Simulation summary

alpha-hafnium, (10-10) face, 5.5-Å-thick slab by r²SCAN → density of states within about 0.2 eV of the Fermi level 1.437 states/eV per atom
NbRh, (110) film, about 8 Å thick, with Ir for the outermost Rh by rSCAN → density of states within about 0.2 eV of the Fermi level 1.097 states/eV per atom
Zr5Te4 (I4/m, no. 87), (110) face, 7.6-Å-thick slab by r²SCAN → density of states within about 0.2 eV of the Fermi level 0.428 states/eV per atom
neodymium cuprate (Nd2CuO4) (I4/mmm, no. 139) by r²SCAN → density of states within about 0.2 eV of the Fermi level 1.246 states/eV per atom, spin polarisation near the Fermi level 93.50 %, largest spin moment on one atom 2.823 μB [lab value: ordered moment 1.3 μB (for Nd, 0.4 K, neutron diffraction)]
hexagonal niobium disilicide by DFT-LDA → density of states within about 0.2 eV of the Fermi level 0.394 states/eV per atom
CuSnO2 (P4mm) by revPBE+D3(BJ) → density of states within about 0.2 eV of the Fermi level 0.421 states/eV per atom
TiW2 (Fmmm, no. 69), (100) face, 7.9-Å-thick slab by r2SCAN+rVV10 → density of states within about 0.2 eV of the Fermi level 0.854 states/eV per atom
FeB-type LaSi (Pnma), (010) surface, 10.0 Å film by WC → density of states within about 0.2 eV of the Fermi level 0.820 states/eV per atom
TaNbAsP (Imm2), (010) surface, 6.8 Å film by vdW-DF-cx → density of states within about 0.2 eV of the Fermi level 0.597 states/eV per atom
TaNbP2 (P-6m2, no. 187), (11-20) face, 5.0-Å-thick slab by r²SCAN → density of states within about 0.2 eV of the Fermi level 0.879 states/eV per atom
diiron arsenide (Fe2As) (P4/nmm, no. 129) by GGA-PBEsol → density of states within about 0.2 eV of the Fermi level 0.996 states/eV per atom, spin polarisation near the Fermi level -73.99 %, largest spin moment on one atom 2.173 μB [lab value: ordered moment 2.05 μB (for Fe, 290 K, Fe II site)]
CoNi4Al5 (P4/mmm), (110) surface, 6.0 Å film by r²SCAN → density of states within about 0.2 eV of the Fermi level 0.535 states/eV per atom
TaNbCN (R3m, no. 160), (11-20) face, 9.4-Å-thick slab by GGA-PBE → density of states within about 0.2 eV of the Fermi level 0.456 states/eV per atom
NiAs-type chromium antimonide, (10-10) face, 3.4-Å-thick slab by r2SCAN+rVV10 → density of states within about 0.2 eV of the Fermi level 0.931 states/eV per atom, spin polarisation near the Fermi level 8.65 %, largest spin moment on one atom 3.538 μB
hafnium ditelluride (HfTe2) (P-3m1, no. 164), two-dimensional crystal, 5 monolayers by RPBE → density of states within about 0.2 eV of the Fermi level 0.278 states/eV per atom
Ru3Pt (Imm2, no. 44), (100) face, 6.8-Å-thick slab by r²SCAN → density of states within about 0.2 eV of the Fermi level 1.203 states/eV per atom
rutile vanadium dioxide (P4_2/mnm, no. 136), (001) face, 5.6-Å-thick slab by GGA-PBEsol → density of states within about 0.2 eV of the Fermi level 0.491 states/eV per atom, spin polarisation near the Fermi level 93.25 %, largest spin moment on one atom 0.809 μB
hcp cadmium (P6_3/mmc, no. 194), (10-10) face, 12.7-Å-thick slab by r2SCAN+rVV10 (remark: doubtful) → density of states within about 0.2 eV of the Fermi level 0.360 states/eV per atom
MoCo2B4 (Immm, no. 71), (001) face, 6.2-Å-thick slab by GGA-PBEsol → density of states within about 0.2 eV of the Fermi level 0.617 states/eV per atom
Ti2CN (C2/m, no. 12), (010) face, 6.0-Å-thick slab by GGA-PBE (remark: doubtful) → density of states within about 0.2 eV of the Fermi level 0.505 states/eV per atom
LiPd2Cu (Fm-3m), (110) surface, 4.2 Å film by r²SCAN (remark: doubtful) → density of states within about 0.2 eV of the Fermi level 0.525 states/eV per atom
TiS, (11-20) film, about 8 Å thick by BLYP → density of states within about 0.2 eV of the Fermi level 0.890 states/eV per atom
PdNiSi2 (Pmm2, no. 25) by DFT-LDA → density of states within about 0.2 eV of the Fermi level 0.288 states/eV per atom, mean Fermi velocity 6.138 10⁵ m/s
TiFe, (110) slab, ≈8 Å thick, Fe → Os substitution at the outermost Fe sites by GGA-PBEsol → density of states within about 0.2 eV of the Fermi level 0.848 states/eV per atom